DFT results

Formula  Symmetry  Case  experiment  Theory  Remark  Result
Ge  I-42d  -  -  r2SCAN  -  computed energy gap 0.43 eV
InAuZn₂O₄  R3̄m  -  -  DD-r2SCANH with spin-orbit coupling  -  lowest direct band-to-band transition energy minus band gap in DD-r2SCANH 1.02 eV
RhCrGe  P6̄2m  -  -  r2SCAN  -  magnetic moment 0.42 μ_B/atom
Y₂LaP₃  Immm  -  -  r2SCAN+rVV10  -  E_f -1.84 eV per atom
NbBO₄  I4₁/amd  -  volume 8.81 Å³/atom (diffraction)  r2SCAN  -  volume per atom 8.9 Å3/atom
SrMg2In2N4  P4/m  -  -  r2SCAN  -  crystal density 5.27 g/cm^3; cohesive energy (E_coh) 3.82 eV per atom
TaFeAl2  P3m1  -  -  r2SCAN  -  crystal density 8.31 g/cm^3; energy above the lowest-energy combination of other phases 111 meV per atom; cohesive energy (E_coh) 5.18 eV per atom; total density of states (TDOS) at EF 0.47 per eV per atom
Co₂Nb₂BaAs₄  Pmna  -  -  r2SCAN  -  volume per atom 22.4 Å3/atom
VZn₃O₅  P1̄  -  -  r2SCAN+U+rVV10  -  maximum local moment m_max 0.72 Bohr magnetons; μ_0M_s 0.00 T; ferromagnetic stabilization energy relative to the lowest competing magnetic order -1 meV per magnetic atom
ZrSc₃O  Cm  (021) slab  -  r2SCAN  -  surface energy σ 1.48 J/m²
BiLi₃O₄  P4₂/mnm  -  -  r2SCAN  -  E_f -1.68 eV per atom
Zn2Au2O3  C2/c  -  -  r2SCAN  -  E_f -0.79 eV per atom
WNbZr₄N₆  Pm  -  -  r2SCAN  -  G-modulus 163 GPa; Young's modulus (Y) 411 GPa
Au₃CuCs₄Ge₄S₁₆  Cmmm  -  -  r2SCAN  -  magnetic moment 0.00 μ_B/atom
YSiBO₅  C2/c  -  -  r2SCAN  -  crystal density 4.78 g/cm^3; energy above the lowest-energy combination of other phases 116 meV per atom; cohesive energy (E_coh) 6.78 eV per atom
Bi₂CaSrFr₂  Pmc2₁  -  -  r2SCAN+rVV10  -  computed energy gap 1.22 eV
PtZr₄Si₄  C2/m  (201̄) slab  -  r2SCAN  -  work function 3.23 eV
IrCd₃O₆  P2/c  -  -  HSE06  -  computed energy gap 1.60 eV
RuPoBr₆  P1̄  -  -  HSE06+D3  -  computed direct band gap 0.88 eV; crystal density 5.72 g/cm^3
Sn₄AgAs₃  P4̄3m  -  -  r2SCAN+rVV10  -  volume per atom 30.1 Å3/atom
Al₂Be₆Mn  Imm2  -  -  r2SCAN  -  maximum local moment m_max 2.14 Bohr magnetons; μ_0M_s 0.00 T; unsigned degree of spin polarisation at EF 0.00 %; ferromagnetic stabilization energy relative to the lowest competing magnetic order -221.8 meV per magnetic atom
CuAgK₂F₆  P2₁/c  -  -  r2SCAN+U+rVV10  -  E_f -2.23 eV per atom
ZnAl2Si2  Cmcm  -  -  r2SCAN  -  volume per atom 17.6 Å3/atom
NaSbO₃  I4₁  -  -  r2SCAN  -  G-modulus 23 GPa; Young's modulus (Y) 59 GPa
TiCr₂N₂  C2/m  spin-paired calculation  -  r2SCAN  -  volume per atom 9.6 Å3/atom
MnCs₃Cl₅  I4/mcm  (102) slab  -  r2SCAN+U+rVV10  -  surface energy σ 0.29 J/m²
Mn2Co3  R-3m  (01-12) surface  -  r2SCAN  -  work function 3.71 eV
HfNiTe₄  P31m  -  -  r2SCAN+rVV10  -  volume per atom 26.3 Å3/atom
C₁₃H₇N₃Se  P2₁  -  -  r2SCAN+D4  -  E_f 0.14 eV per atom
Fe₂HfMgSi₂H₂  P4mm  -  -  PBEsol  the magnetic order is undecided  magnetic moment 0.26 μ_B/atom
K₂CdO₃  Cc  (211̄) slab  -  r2SCAN+rVV10  may be polar  surface energy σ 0.60 J/m²
CoPd6PtSi4  P-62m  -  -  r2SCAN  the magnetic order is undecided  magnetic moment 0.04 μ_B/atom